DFT results

Calculations on trigonal PtK$_{2}$C$_{2}$ [P$\bar{3}$m1] with WC (remark: without LO-TO splitting) yield a maximum zone-center phonon frequency (no LO-TO splitting) of 1799 cm^-1. When it is measured, the highest zone-centre phonon is 1840 cm⁻¹ (powder, Raman). Calculations on HgTe [F-43m] with PET-OMAD-S (machine-learned potential) (remark: without LO-TO splitting) yield a maximum zone-center phonon frequency (no LO-TO splitting) of 109 cm^-1. Experiment gives HgTe (zinc blende, F-43m) a highest zone-centre phonon of 116 cm⁻¹ (film, 1.5 K, resonant Raman scattering). With GGA-PBEsol, we obtain for tetragonal HfSiC$_{2}$ [P$\bar{4}$m2] (remark: without LO-TO splitting) a maximum zone-center phonon frequency (no LO-TO splitting) of 747 cm^-1. Calculations on trigonal AlIn$_{2}$N$_{3}$ [P$\bar{3}$m1] (shear strain of +4.5% between the [0001] and [11$\bar{2}$0] directions) with GGA-PBEsol (remark: without LO-TO splitting) yield a maximum zone-center phonon frequency (no LO-TO splitting) of 610 cm^-1. Calculations on ZrWGe2 [P-6m2] with PET-OMat-S (machine-learned potential) (remark: without LO-TO splitting) yield a maximum zone-center phonon frequency (no LO-TO splitting) of 257 cm^-1. With MACE-MPA-0 (machine-learned potential), we obtain for rock-salt scandium arsenide (-1.2% equibiaxial strain in (001)) (remark: without LO-TO splitting) a maximum zone-center phonon frequency (no LO-TO splitting) of 240 cm^-1. Calculations on trigonal NbTiGe [P3m1] with r²SCAN (remark: without LO-TO splitting) yield a maximum zone-center phonon frequency (no LO-TO splitting) of 275 cm^-1. With GGA-PBEsol, we obtain for cubic In$_{3}$La [Pm$\bar{3}$m] (remark: without LO-TO splitting) a maximum zone-center phonon frequency (no LO-TO splitting) of 146 cm^-1. Calculations on B2 YAu [Pm-3m] with PET-OMAD-S (machine-learned potential) (remark: without LO-TO splitting) yield a maximum zone-center phonon frequency (no LO-TO splitting) of 106 cm^-1. With GGA-PBEsol, we obtain for tetragonal InScN$_{2}$ [P4/mmm] (-2% equibiaxial strain in (001)) (remark: without LO-TO splitting) a maximum zone-center phonon frequency (no LO-TO splitting) of 482 cm^-1. Calculations on ZrSiS [P4/nmm] with PET-OMAD-S (machine-learned potential) (remark: without LO-TO splitting) yield a maximum zone-center phonon frequency (no LO-TO splitting) of 358 cm^-1. When it is measured, the highest zone-centre phonon is 347 cm⁻¹ (tetragonal PbFCl-type, single crystal, 300 K, Raman spectroscopy). With DFT-LDA, we obtain for cubic BAs [F-43m] (remark: without LO-TO splitting) a maximum zone-center phonon frequency (no LO-TO splitting) of 702 cm^-1. As measured, it has a highest zone-centre phonon of 698 cm⁻¹ (zinc blende, single crystal, 294 K, Raman spectroscopy). Calculations on rhombohedral AuPt [R$\bar{3}$m] with r²SCAN (remark: without LO-TO splitting) yield a maximum zone-center phonon frequency (no LO-TO splitting) of 165 cm^-1. With GGA-PBEsol, we obtain for hexagonal W$_{2}$TaCN$_{2}$ [P$\bar{6}$m2] (remark: without LO-TO splitting) a maximum zone-center phonon frequency (no LO-TO splitting) of 701 cm^-1. Calculations on trigonal TiNbCN [P3m1] with GGA-PBEsol (remark: without LO-TO splitting) yield a maximum zone-center phonon frequency (no LO-TO splitting) of 619 cm^-1. Calculations on delafossite LaCuO2 [R-3m] with GGA-PBEsol (remark: without LO-TO splitting) yield a maximum zone-center phonon frequency (no LO-TO splitting) of 648 cm^-1. As measured, LaCuO2 (R-3m) has a highest zone-centre phonon of 652 cm⁻¹ (3-layer polytype, powder, Raman). Calculations on tetragonal NbTaN [P4/nmm] with r²SCAN (remark: without LO-TO splitting) yield a maximum zone-center phonon frequency (no LO-TO splitting) of 570 cm^-1. With GGA-PBEsol, we obtain for alpha-lithium aluminate [R$\bar{3}$m] (uniaxial strain ∥ [0001]: -4.5%) (remark: without LO-TO splitting) a maximum zone-center phonon frequency (no LO-TO splitting) of 719 cm^-1. With DFT-LDA, we obtain for TiAlN2 [P4/mmm] (remark: without LO-TO splitting) a maximum zone-center phonon frequency (no LO-TO splitting) of 616 cm^-1. With GGA-PBEsol, we obtain for hexagonal Ga$_{2}$Y [P6/mmm] (-1.5% equibiaxial strain in (11$\bar{2}$0)) (remark: without LO-TO splitting) a maximum zone-center phonon frequency (no LO-TO splitting) of 284 cm^-1. With GGA-PBEsol, we obtain for Sc2GaN3 [I4/mmm] (remark: without LO-TO splitting) a maximum zone-center phonon frequency (no LO-TO splitting) of 647 cm^-1. With GGA-PBEsol, we obtain for rhombohedral calcium nitride chloride (Ca$_{2}$NCl) [R$\bar{3}$m] (same cell size and shape as Sr$_{2}$NCl) (remark: without LO-TO splitting) a maximum zone-center phonon frequency (no LO-TO splitting) of 362 cm^-1. Calculations on cubic magnesium stannide (+1.5% equibiaxial strain in (001)) with GGA-PBEsol (remark: without LO-TO splitting) yield a maximum zone-center phonon frequency (no LO-TO splitting) of 220 cm^-1. Experimentally, unstrained Mg2Sn (antifluorite, Fm-3m) has a highest zone-centre phonon of 221 cm⁻¹ (ceramic, 300 K, Raman spectroscopy). With EAM (force field), we obtain for B2 AuMg [Pm$\bar{3}$m] (uniaxial strain ∥ [001]: -0.8%) (remark: without LO-TO splitting) a maximum zone-center phonon frequency (no LO-TO splitting) of 256 cm^-1.